r²SCAN run on monoclinic NiPtGeSi (P21/m), +3% uniaxial strain along [010] finished: d_max from Pt to its first coordination shell = 2.934 Å, average lateral strain = -1.007 %
GGA-PBE run on SrLa4HgSe8 (I-4) finished: D_calc = 6.384 g/cm³, mean distance to the closest neighbouring atom = 2.984 Å, cell length a = 9.071 Å, lattice constant c = 9.329 Å, ⟨d⟩ from the Sr site to its 8 NNs = 3.193 Å
GGA-PBEsol run on O3-lithium nickel oxide, +1.5% biaxial strain in the (0001) plane finished: mean Fermi velocity ⟨vF⟩ = 1.551 10⁵ m/s, spin polarization ratio near the Fermi energy = 99.86 %, maximum local spin moment = 0.745 μB
GGA-PBEsol run on tetragonal CrCuBaYO5 (P4mm) finished: formation energy per atom = -2.37 eV per atom
MACE-MPA-0 (machine-learned potential) run on orthorhombic lead titanate (Amm2) finished: volume per atom = 13.1 Å³/atom [measured: PbTiO3 (P4mm): volume = 12.62 Å³/atom (298 K, diffraction)]
PBE+D3(BJ) run on PtS2 (P-3m1), +1% biaxial strain in the (0001) plane finished: strain perpendicular to the (0001) plane = -1.609 %
GGA-PBE run on rhombohedral ordered LiCl0.5I0.5 (R-3m) finished: formation energy per atom = -1.52 eV per atom
vdW-DF-C09 run on monoclinic Hf2WSiO8 (Pm), at 3 GPa finished: theoretical electronic band gap = 0.00 eV
GGA-PBEsol run on cubic double perovskite NbLuPb2O6 (remark: doubtful) finished: hole effective mass (harmonic mean over directions) = 1.058 m₀
GGA-PBE run on wurtzite-derived zinc silicon nitride, -2% biaxial strain in the (010) plane finished: cell length a = 5.178 Å, b = 6.404 Å, lattice constant c = 4.971 Å, D_calc = 4.896 g/cm³, mean distance to the closest neighbouring atom = 1.816 Å, minimum first-shell distance around N = 1.740 Å [measured: ZnSiN2 (Pna21): a = 5.246, b = 6.28, c = 5.022 Å (powder XRD, on the paper's own axes)]
DFT-LDA run on wurtzite-derived magnesium germanium nitride finished: cell length a = 5.457 Å, b = 6.562 Å, lattice constant c = 5.133 Å, D_calc = 4.515 g/cm³, mean distance to the closest neighbouring atom = 1.899 Å, minimum first-shell distance around N = 1.841 Å [measured: a = 5.502, b = 6.625, c = 5.184 Å (293 K, powder XRD, on the paper's own axes), density = 4.41 g/cm³ (X-ray density, X-ray powder diffraction)]
GGA-PBE run on monoclinic lead selenate (C2/c) finished: hole effective mass (harmonic mean over directions) = 0.642 m₀
DFT-LDA run on cubic copper(I) sulfide (Pn-3m), +1.5% biaxial strain in the (001) plane finished: theoretical direct band gap = 1.091 eV [measured: Cu2S (monoclinic low chalcocite, P21/c): smallest direct gap = 1.47 eV (nanostructure, film, UV-visible reflectance)]
GGA-PBE run on cubic BST50 (Fm-3m), -1% uniaxial strain along [110] finished: conduction-band effective mass = 0.59 m₀
PBE+D3(BJ) run on orthorhombic ordered Mo0.75W0.25S2 (Pmm2), +0.8% biaxial strain in the (010) plane finished: cell length a = 3.175 Å, b = 12.05 Å, lattice constant c = 5.500 Å, D_calc = 5.745 g/cm³, mean distance to the closest neighbouring atom = 2.405 Å, minimum first-shell distance around Mo = 2.405 Å
PET-MAD-S 1.6 (machine-learned potential) run on wurtzite CdTe (P63mc) finished: ΔE relative to the B1 phase = -160.8 meV atom⁻¹
PBEsol+D3 run on tetragonal Cd5S2Se2Te (I-4m2), -4.5% uniaxial strain along [001] finished: volume per atom = 26.6 Å³/atom
r²SCAN run on trigonal Ga5SbAs6 (P3m1) finished: theoretical electronic band gap = 0.00 eV
PBE+D3 run on monoclinic BiSbSeTe2 (P21/m) finished: formation energy per atom = -0.27 eV per atom
vdW-DF-cx run on trigonal MoHfTa2Se8 (P3m1) (remark: doubtful: it includes the strain energy of another functional's geometry) finished: formation energy per atom = -0.85 eV per atom
PBE0+D4 run on CuAlCl4 (P2/m) finished: theoretical electronic band gap = 4.32 eV [measured: CuAlCl4 (P-42c): optical gap = 4.3 eV (powder, diffuse reflectance edge)]
GFN1-xTB (tight binding) run on alpha-silicon nitride, +2.4% biaxial strain in the (10-10) plane, other dimensions held finished: E_strain = 17.46 meV atom⁻¹, mean in-plane normal stress in the tension-positive convention = 9.771 GPa
GGA-PBEsol run on rhombohedral GaIn2AlO6 (R3) finished: hole effective mass (harmonic mean over directions) = 1.864 m₀
GGA-PBEsol run on indium nitride finished: volume per atom = 15.4 Å³/atom [measured: volume = 15.39 Å³/atom (diffraction)]